Computed values

| crystal | space group | case | expt. | functional | result |
|---|---|---|---|---|---|
| Ti$_3$VC$_4$ | Cmmm, #65 | (201) face, slab: large | - | learned potential, on a structure that it relaxed and DFT didn't | CO adsorption energy E$_{ads}$ by machine-learned force field (MLFF-optimised geometry, not re-optimised with DFT) -0.638 eV |
| Zr$_2$CuSb$_3$ | P$\bar{4}$m2, #115 | - | - | PBEsol | shear modulus 51 GPa; tensile modulus 130 GPa |
| strontium orthogermanate (Sr$_2$GeO$_4$) | P2$_1$/c, #14 | - | - | HSE06 | calculated E$_g$^dir 5.52 eV |
| Be$_2$Ge$_2$As$_3$P | C2, #5 | Cd$_{\mathrm{Ge}}$ center | - | the study of a defect (r²SCAN, against HSE06's band edges) | mid-gap defect formation energy in the most favourable chemical-potential limit 1.35 eV; formation energy of the defect on its preferred site (Fermi level at midgap, most favourable chemical potentials) 1.35 eV |
| Zr6FeSn2 | P-62m | - | - | r2SCAN | cell volume per atom 21.6 Å^3/atom |
| wurtzite aluminum nitride | - | He$_{\mathrm{i}}$ center | - | r2SCAN | binding energy of a single interstitial He atom -2.14 eV; volume change on inserting one He atom 3.1 Å^3; change in total magnetic moment of the cell on adding one He atom 0.00 μB |
| ordered SnSe$_{0.75}$S$_{0.25}$ | Pmn2$_1$, #31 | - | SnSe0.75S0.25 (alloy, Pnma): band gap 0.94 eV (300 K) | HSE06 | calculated E$_g$^dir 1.17 eV; calculated band gap including spin-orbit coupling 0.97 eV; ρ$_{calc}$ 5.38 g/cc; energy above the convex hull of competing phases 45 meV/atom |
| Zr2Au3 | P4/nmm | (110) surface | - | r²SCAN+rVV10 | workfunction 4.35 eV |
| Y3AlC | Pm-3m | (221) surface | - | r²SCAN+rVV10 | surface energy γ 1.65 J/m2 |
| Zn$_3$Mn$_9$O$_{16}$ | P$\bar{4}$m2, #115 | - | - | r2SCAN | bulk elastic modulus 153 GPa |
| tantalum diselenide (TaSe$_2$) | P$\bar{6}$m2, #187 | - | - | r²SCAN+rVV10 | sliding barrier ΔE$_{slide}$ 1.55 meV/Å²; interlayer sliding barrier (at the harder gap if there are two) 1.61 meV/Å² |
| Zr$_3$RuO | Cmcm, #63 | (010) face | - | r2SCAN | hydrogen adsorption energy calculated with the r²SCAN functional -1.119 eV |
| Sr2Ga2O5 | Pbca | (101) surface | - | r2SCAN | surface energy γ 1.17 J/m2 |
| V$_7$In | I4/mmm, #139 | - | - | PBEsol | shear modulus 48 GPa; tensile modulus 132 GPa |
| magnesium zirconate (MgZrO$_3$) | R3c, #161 | N$_{\mathrm{i}}$ center | - | the study of a defect (r²SCAN, against HSE06's band edges) | mid-gap defect formation energy in the most favourable chemical-potential limit 5.63 eV; ΔE$_f$ of the interstitial (E$_F$ at mid-gap, μ of the pure element) 4.60 eV |
| MgTiN$_2$ | R$\bar{3}$m, #166 | - | - | HSE06 | calculated band gap 1.28 eV |
| Mg$_8$Sn | I4/mmm, #139 | - | - | r2SCAN | shear modulus 22 GPa; tensile modulus 56 GPa |
| AgInTe2 | I-42d | - | - | G0W0 from r²SCAN (with r²SCAN's spin-orbit coupling added) | calculated direct QP gap (G₀W₀+SOC) 0.82 eV; lowest direct bandgap relative to the fundamental bandgap (one-shot GW with spin-orbit interaction) 0.00 eV |
| Ca$_2$CuIn$_3$ | P3m1, #156 | - | - | r2SCAN | total magnetic moment per atom 0.00 Bohr magnetons per atom |
| Bi2(SeO3)2(SeO4) | C2/c | - | - | r2SCAN | bulk elastic modulus 35 GPa |
| YIrSi | Pnma, #62 | - | - | LDA | ΔH$_f$ -1.12 eV atom⁻¹ |
| trinickel boride (Ni$_3$B) | Pnma, #62 | Si$_{\mathrm{i}}$ center | - | r2SCAN | change in total magnetic moment of the cell on adding one Si atom 0.00 μB |
| La$_2$Mo$_2$O$_7$ | Pnnm, #58 | (010) face | - | r²SCAN+U | adsorption energy E$_{ads}$ of NH$_3$ on a surface metal or metalloid cation -0.87 eV |
| TiRh3Zn2 | P-3m1 | (10-12) surface | - | r²SCAN+rVV10 | workfunction 4.71 eV |